Calculated properties

Q: What does PBE+D3(BJ) give for a sheet of Hf2ZrSe6 in C2/m (1 layer)?
A: The average nearest-neighbor distance is 2.675 angstrom, the out-of-plane distance between the outermost atoms is 3.181 angstrom, the lattice parameter along the a axis is 3.745 angstrom and the unit cell dimension b is 19.42 angstrom.

Q: What does PBE give for Pb substituting for Mo (site 1 of 2) in TaNbMo2P4 in Amm2 (1 in 6) (remark: doubtful: it relaxed to a cell whose proportions differ from the given one's by over 8%)?
A: The electronic density of states near the Fermi level (within about 0.4 eV) is 0.454 states/eV per atom.

Task: estimate the PW91 result for the (1 1 0) facet of zinc-blende CoN (6.0 Å slab).
Answer: electronic density of states near the Fermi level (within about 0.2 eV) 0.783 states/eV per atom

Q: What does LDA give for the (1 0 0) facet of orthorhombic ordered NiGe0.5Si0.5 in Pmn2_1 (6.8 Å slab)?
A: The E_vac − EF is 4.70 eV.

Q: What does PET-OMAD-S (machine-learned potential) give for the (1 0 0) facet of orthorhombic ordered In0.8Al0.2P in Imm2 (8.3 Å slab)?
A: The γ_surf is 0.74 J m-2.

Task: estimate the HSE06 result for monoclinic GeSi2N4 in P2_1/m.
Answer: calculated largest energy gap near the Fermi level 4.925 eV and calculated E_LUMO − E_HOMO 4.925 eV

Q: What does PET-OMAD-S+D3(BJ) (machine-learned potential) give for trigonal GaScS3 in P3m1?
A: The formation enthalpy is -1.42 eV per atom.

Task: estimate the r2SCAN result for neutral V_Ag in trigonal AlCu2Ag in P3m1 (36 atoms/cell).
Answer: electronic density of states near the Fermi level (within about 0.4 eV) 0.308 states/eV per atom

Q: What does PBEsol give for the (0 1 0) facet of orthorhombic Ta2O5 in Pmmn (19.7 Å slab)?
A: The electron affinity χ is 4.67 eV.
When Ta2O5 (phase not stated) is measured, the electron affinity is 3.3 eV.

Q: What does MACE-MPA-0 (machine-learned potential) give for tetragonal MoGeSi in I4mm?
A: The Voigt–Reuss–Hill shear modulus is 143.7 GPa, the aggregate Young's modulus Y (VRH) is 344.2 GPa, the elastic stiffness constant C11 is 381.8 GPa, the elastic stiffness constant C12 is 116.4 GPa, the elastic stiffness constant C13 is 84.62 GPa and the elastic stiffness constant C33 is 372.1 GPa.

Task: estimate the HSE03 result for In_Mn in wolframite-type MoMnO4 (sublattice concentration 1/4) (remark: not the ground state; doubtful).
Answer: calculated largest energy gap near the Fermi level 0.655 eV, calculated E_LUMO − E_HOMO 0.342 eV, total spin magnetic moment of the cell 14 μB and largest atomic spin magnetic moment 4.445 μB

Q: What does PBE give for dhcp Al in P63/mmc?
A: The V/N is 16.5 Å³ per atom.
Measurements on Al (Fm-3m) find a volume of 16.60 Å³/atom (diffraction).

Task: estimate the PBEsol result for the (1 0 0) facet of orthorhombic TiZrN in Cmmm (3.5 Å slab).
Answer: E_vac − EF 3.83 eV

Q: What does PBEsol give for In3AlGaAs5 in Cm?
A: The density is 5.240 g/cm^3, the average nearest-neighbor distance is 2.509 angstrom, the lattice parameter along the a axis is 21.71 angstrom, the unit cell dimension b is 4.182 angstrom, the lattice constant c is 5.919 angstrom and the lattice angle β of the conventional cell is 105.8 deg.

Q: What does r²SCAN+rVV10 give for the (11-20) facet of rhombohedral ordered Zn0.5Hg0.5Te in R3m (11.3 Å slab)?
A: The electron affinity χ is 4.00 eV.

Task: estimate the PET-OMAD-S (machine-learned potential) result for the (1 0 0) facet of orthorhombic BiNaS2 in Fdd2 (8.1 Å slab).
Answer: γ_surf 0.37 J m-2